Computed values

At the DFT-PBE level, calcium metavanadate (space group C2/m, #12) (uniaxial strain ε = -0.5% along [001]) shows a calculated band gap of 2.79 eV.

According to WC, a sheet of In2GaSe3 (-0.5% uniaxial strain along a shortest lattice vector) has a calculated minimum direct energy gap of 1.791 eV.

At the DFT-PBEsol level, Fe₂NiB₃ (space group Cmcm, #63) ((001) biaxial strain, ε = -4.5%) (remark: doubtful: it includes the strain energy of another functional's geometry) shows an E_strained − E_unstrained of 20.09 meV/atom.

At the DFT-PBEsol level, Ag3CuSn4 (space group P-3m1) shows a ΔH_f of -0.03 eV atom⁻¹.

At the DFT-PBE level, a sheet of PtZrSSe₃ (strained +1.5% along both in-plane axes) (remark: doubtful) shows an EA of 4.88 eV.

At the rev-vdW-DF2 level, ordered NbS₁.₅Te₀.₅ (space group P3m1, #156) shows a cell volume per atom of 21.0 A^3/atom.

At the rev-vdW-DF2 level, WMoSe2Te2 (space group Pm) (+1% uniaxial strain along [100]) shows a lattice parameter along the a axis of 6.139 angstrom, a lattice constant b of 3.392 angstrom, a c lattice constant of 13.55 angstrom, a theoretical density of 8.161 g/cm^3, a mean nearest-neighbour distance of 2.645 angstrom and a minimum first-shell distance around Se of 2.537 angstrom.

According to HSE06@PBE, LuGa₂AlO₆ (space group R3, #146) (R3-ordered, unlike-pair fraction 23%) has a calculated band gap of 4.94 eV.

At the DFT (LDA) level, Mg₅ZnO₆ (space group C2/m, #12) (uniaxial strain ε = -2.4% along [100]) shows a harmonic mean of the directional hole effective masses of 1.742 m_0, an E_strained − E_unstrained of 4.833 meV/atom and a uniaxial stress (tension positive) of -7.262 GPa.

At the LDA (VWN) level, HfMoN₂ (space group C2/m, #12) shows a density of states N(E) averaged over approximately E_F ± 0.4 eV of 0.340 states/eV per atom.

According to GFN1-xTB (tight binding), Ge2SiC (space group Cm) (+3% uniaxial strain along [001]) has a density of states N(E) averaged over approximately E_F ± 0.2 eV of 0.073 states/eV per atom, an E_strained − E_unstrained of 7.376 meV/atom and a uniaxial stress (tension positive) of 4.387 GPa.

At the AM05 level, Nb2O5 (space group Cmmm) shows a cell volume per atom of 13.8 A^3/atom. When Nb2O5 (C2/c) is measured, the volume is 11.91 Å³/atom (diffraction).

According to optB86b-vdW, NiSi (space group Pmmn) has a ΔH_f of -0.45 eV atom⁻¹. As measured, NiSi (Pnma) has a formation enthalpy of -89.9 kJ/mol (298 K).

At the PBEsol+D3(BJ) level, RbPbI₂Br (space group Pmmm, #47) (at 6 GPa) shows a cell volume per atom of 33.3 A^3/atom.

According to vdW-DF, 3C-silver (at 7.5 GPa) has a cell volume per atom of 17.7 A^3/atom. Experiment gives Ag (Fm-3m) at ambient pressure a volume of 16.87 Å³/atom (diffraction).

According to PBE0, BaSrTi2O6 (space group P4mm) (+3% biaxial strain in the (001) plane, other dimensions held) has a calculated minimum direct energy gap of 4.304 eV. When BaSrTi2O6 (alloy, Pm-3m) is measured, the smallest direct gap is 3.96 eV (film, optical transmittance).

According to DFT-PBEsol, YScN₂ (space group P4/mmm, #123) (uniaxial strain ε = +1% along [110]) has an E_strained − E_unstrained of 1.264 meV/atom and a uniaxial stress (tension positive) of 3.123 GPa.

According to DFT (r2SCAN), magnesium diboride (space group P6/mmm, #191) (cell parameters taken from HoB₂) has a density of states N(E) averaged over approximately E_F ± 0.2 eV of 0.246 states/eV per atom, an average Fermi velocity of 8.163 10⁵ m/s, a modulus of rigidity (Hill average) of 65.94 GPa, an aggregate Young's modulus Y (VRH) of 146.2 GPa, an elastic stiffness coefficient c11 of 242.1 GPa and an elastic stiffness coefficient c12 of 17.94 GPa.

According to SevenNet-l3i5+D3(BJ) (machine-learned potential), Cs₂YAsSe (space group P-6m2, #187) has a ΔH_f of -0.68 eV atom⁻¹.

At the DFT-PBEsol level, LaAu₂ (space group P6/mmm, #191) (remark: doubtful) shows a mean nearest-neighbour distance of 2.921 angstrom and an Au-site bond length averaged over the 3 nearest neighbours of 2.744 angstrom.

At the DFT (r2SCAN) level, a sheet of MgSnS₂ (uniaxial strain of +4% parallel to the shortest primitive vector, no Poisson relaxation) shows an E_strained − E_unstrained of 10.24 meV/atom and a 2D uniaxial stress σ (positive in tension) of 2.351 N/m.

According to PBE+U, Ni₂AsP₂O₁₀ (space group P2₁/m, #11) has a net magnetic moment μ of 0.00 Bohr magnetons per atom.

At the r2SCAN+D4 level, B₂NAs (space group Pm, #6) (shear strain of +4.5% between the [001] and [010] directions) shows a density of states N(E) averaged over approximately E_F ± 0.4 eV of 0.110 states/eV per atom.

According to PBE+D3(BJ), L10 AuCu (space group P4/mmm, #123) (remark: doubtful: it includes the strain energy of another functional's geometry) has a ΔE relative to P-6m2 of -99.64 meV/atom.

At the HSE06@PBE level, Hf₂IrAgSn₂ (space group R3m, #160) (uniaxial strain ε = +1.6% along [1-100]) shows a calculated minimum direct energy gap of 1.675 eV.

According to DFT (LDA), Mn₆InZnN₂ (space group P4/mmm, #123) (cell parameters taken from Mn₆AgZnN₂) has a mean nearest-neighbour distance of 2.018 angstrom and an In-site bond length averaged over the 12 nearest neighbours of 2.681 angstrom.

According to DFT (LDA), GaAlSbAs (space group R3m) has an elastic stiffness coefficient c13 of 31.35 GPa, an elastic stiffness coefficient c33 of 129.1 GPa, an elastic stiffness coefficient c44 of 33.17 GPa, an isotropic Poisson ratio (VRH) of 0.252, a Vickers hardness (empirical model) of 5.759 GPa and a longitudinal sound velocity v_l (polycrystalline) of 4.864 km/s.

According to DFT-PBEsol, ordered Si₀.₅Ge₀.₅ (space group Pmma, #51) has a lattice parameter along the a axis of 3.918 angstrom, a lattice constant b of 3.924 angstrom, a c lattice constant of 5.538 angstrom, a theoretical density of 3.929 g/cm^3 and a mean nearest-neighbour distance of 2.383 angstrom.

According to DFT (r2SCAN), ordered TiTa₀.₅Nb₀.₅Al₆ (space group Pmmm, #47) (uniaxial strain ε = +1% along [100]) has a density of states N(E) averaged over approximately E_F ± 0.4 eV of 0.290 states/eV per atom, an E_strained − E_unstrained of 0.957 meV/atom and a uniaxial stress (tension positive) of 1.982 GPa.

At the DFT-PBEsol level, Zr4C3N (space group Pm-3m) (on the lattice of Ti4C3N) shows a density of states N(E) averaged over approximately E_F ± 0.2 eV of 0.166 states/eV per atom.

At the DFT-PBE level, Cs2SnBr3I3 (space group Fmm2) (+2.25% biaxial strain in the (001) plane) shows a longest I–X distance (X = first-shell neighbor) of 2.895 angstrom and an out-of-plane strain ε_⊥ for the (001) orientation of -2.273 %.

According to DFT-PBEsol, NaZnHBr₂ (space group Pmmm, #47) (at 5 GPa) has a calculated band gap of 1.38 eV.